Simulation summary

orthorhombic KFr3Cl4 (space group No. 65) by HSE06 → Voigt–Reuss–Hill shear modulus 6.32 GPa, aggregate Young's modulus Y (VRH) 16.35 GPa, VRH Poisson's ratio 0.293, longitudinal sound speed in the polycrystalline material 2.291 km s⁻¹, vt (polycrystal) 1.239 km s⁻¹, Debye temperature ΘD from the average sound velocity 117.7 K
(010) monoclinic Sn4Cu2Ni surface (space group No. 12), film thickness 8.2 Å by vdW-DF2 (remark: doubtful: it includes the strain energy of another functional's geometry) → γ_surf 0.44 J m⁻²
tetragonal Pt2Sc2Ba (space group No. 139), neutral Sc_Pt, 25-atom supercell, elemental reference states by optB86b-vdW (remark: doubtful: it includes the strain energy of another functional's geometry) → E_f 3.73 eV
In2TeSe (space group R-3m), neutral Se-on-In antisite, 28-atom cell by r²SCAN-L → near-Fermi-level density of states (DOS, window half-width ≈ 0.4 eV) 0.422 states/eV per atom
(11-20) hexagonal PdSrTe surface (space group No. 187), film thickness 9.2 Å by r2SCAN → VBM depth below vacuum 3.82 eV
VHf2NbC4 (space group C2/m), (010) surface, 6.3 Å film by GAM → near-Fermi-level density of states (DOS, window half-width ≈ 0.2 eV) 0.354 states/eV per atom
α-Bi by PET-OMAD-S (machine-learned potential) → mean atomic volume 34.4 Å³/atom [measured: volume 34.99 Å³/atom (4 K, diffraction)]
orthorhombic CdMg2Se2Te (space group No. 36) by HSE06 → computed smallest direct gap 2.781 eV
(11-20) rhombohedral Ni4Pd3 surface (space group No. 160), film thickness 6.6 Å by PBEsol → near-Fermi-level density of states (DOS, window half-width ≈ 0.2 eV) 1.709 states/eV per atom, spin polarization P close to the Fermi level -70.12 %, maximum local spin moment 0.932 Bohr magnetons
monoclinic Al8Ni3 (space group No. 12), neutral V_Al (site 4 of 4), 33 atoms per supercell by HSE06 → near-Fermi-level density of states (DOS, window half-width ≈ 0.4 eV) 0.371 states/eV per atom
(10-10) hexagonal InAu2Sr surface (space group No. 194), film thickness 12.4 Å by r²SCAN+SOC → vacuum work function 3.23 eV
(100) tetragonal Co3Si surface (space group No. 139), film thickness 7.1 Å by EV93 → total magnetic moment per atom 0.88 μ_B/atom